According to SCAN, WMoS₄ [P-6m2, No. 187] has a computed lowest direct bandgap of 1.549 eV. Measurements on WMoS4 (alloy, P63/mmc) find a smallest direct gap of 1.85 eV (photoluminescence). At the DFT-PBE level, Fe₅Pd₃Pt₂ [R-3m, No. 166] (in the Fe₅Mn₃Pt₂ lattice) shows an electronic density of states near the Fermi level (within about 0.2 eV) of 1.208 states/eV per atom, a spin polarization ratio near the Fermi energy of -81.47 % and a largest on-site spin moment of 2.942 μ_B. At the DFT-PBEsol level, Hg₃Zn₂SeTe₄ [R3m, No. 160] shows a computed band-gap energy of 0.00 eV. At the SevenNet-l3i5 (machine-learned potential) level, Li₂NbAsO₆ [R3, No. 146] shows a lowest q = 0 optical phonon frequency ν_opt (minus sign if imaginary) of 132.7 cm^-1. At the PBE+U level, KCdVF₇ [Cmcm, No. 63] shows a unit-cell edge length a of 6.747 angstrom, a cell parameter along the b axis of 10.77 angstrom and a lattice constant c of 8.356 angstrom. At the DFT-PBEsol level, HfTiS4 [Pmmn] shows an average volume per atom of 21.9 A^3/atom. According to HSEsol, a sheet of HfSnSSe3 (remark: doubtful: the step to a band edge, which was taken from another method's bands, may not hold here) has a computed band-gap energy of 0.16 eV. At the DFT-PBEsol level, YNi₄B [P6/mmm, No. 191] (-1.5% axial strain in the [11-20] direction) shows a mean ε_trans of 0.411 %. At the MACE-MPA-0 (machine-learned potential) level, fcc Fe (remark: not the ground state) shows a bulk elastic modulus of 63 GPa. When it is measured, the bulk modulus is 127 GPa (fcc, zero-pressure term of linear pressure fit, synchrotron X-ray diffraction). At the PBE+D3(BJ) level, FeNbAs2Cl2 [P-6m2] (spins alternating (0001) planes) shows a computed band-gap energy of 0.00 eV. At the GW (G0W0@PBEsol) level, Al₂CS [R3m, No. 160] (+2% axial strain in the [11-20] direction) shows a computed lowest direct bandgap of 2.562 eV. At the DFT-PBE level, Li2NbSbO6 [R3] (on the lattice of Li2NbBiO6) shows a direction-averaged hole mass mh (harmonic mean) of 3.294 m0. At the Tersoff (force field) level, GeSi₇ [P-4m2, No. 115] (-1% (001) biaxial strain) shows an average volume per atom of 20.1 A^3/atom. According to non-SCC DFTB (tight binding), alpha-quartz SiO2 [P3221] (-1% uniaxial strain along [0001]) has a strain energy per atom of 0.253 meV atom⁻¹ and a stress along the uniaxial loading direction (positive for tension) of -0.676 GPa. According to PET-OMat-S (machine-learned potential), Ta₃VO₈ [Cmmm, No. 65] has a bulk elastic modulus of 182 GPa. According to DFT-PBEsol, FeMnO₂ [C2/m, No. 12] (remark: doubtful) has an electronic density of states near the Fermi level (within about 0.4 eV) of 0.697 states/eV per atom.